DFT results

LAK run on CrFePtNi in P4mm (remark: doubtful: it includes the strain energy of another functional's geometry) finished: formation energy = -0.01 eV per atom
DFT (PBEsol) run on BiSbSe₃, sheet, +2.4% biaxial strain in its plane finished: electron affinity = 5.51 eV
DFT (PBEsol) run on Ti₂HfSe₆, sheet finished: mean distance to the nearest neighbour = 2.559 Å, height between the outermost atoms = 3.112 Å, lattice constant a = 6.157 Å, mean distance from the Ti site to its 6 nearest neighbours = 2.550 Å
GW (G₀W₀@LDA) run on TiO2 in P42/nmc, at 2 GPa finished: calculated smallest direct gap = 3.950 eV; vs observed: TiO2 (anatase, I41/amd) at ambient pressure: smallest direct gap = 3.5 eV
PBE+D3(BJ) run on CuInGeSe4 in I-4, +1% biaxial strain in the (001) plane finished: volume = 25.4 Å³ per atom
SevenNet-l3i5+D3(BJ) (machine-learned potential) run on Ti₃Zr₂Ba₂O₁₂ in R-3, No. 148 finished: elastic constant C44 = 56.03 GPa, Poisson's ratio (Hill average) = 0.285, longitudinal speed of sound in a polycrystal = 6.034 km/s, transverse speed of sound in a polycrystal = 3.306 km/s, elastic Debye temperature = 468.7 K
PBE0@PBE run on GaIn₅Se₆, sheet, +0.75% biaxial strain in its plane finished: electron affinity = 3.95 eV
SevenNet-0 (machine-learned potential) run on GeS₂-II (remark: doubtful: it relaxed to a cell whose proportions differ from the given one's by over 8%) finished: volume = 25.1 Å³ per atom; vs observed: volume = 22.88 Å³/atom (diffraction)
hybrid DFT (HSE06) run on ScBiSe2Te, sheet (remark: doubtful) finished: ionization energy = 5.30 eV
DFT (LDA) run on ordered Mg₀.₅Cd₀.₅S in P3m1, No. 156, at 4 GPa finished: volume = 21.6 Å³ per atom
PET-MAD-S 1.6 (machine-learned potential) run on InGaSe2, sheet, +1.6% uniaxial strain along a shortest lattice vector finished: energy relative to the unstrained cell = 1.527 meV/atom, uniaxial stress, positive in tension = 0.914 N/m
DFT (PBEsol) run on Ga₂NaKO₄ in P-1, No. 2 finished: density = 4.849 g/cm³, mean distance to the nearest neighbour = 2.126 Å, lattice constant a = 6.069 Å, lattice constant b = 7.337 Å, lattice constant c = 7.350 Å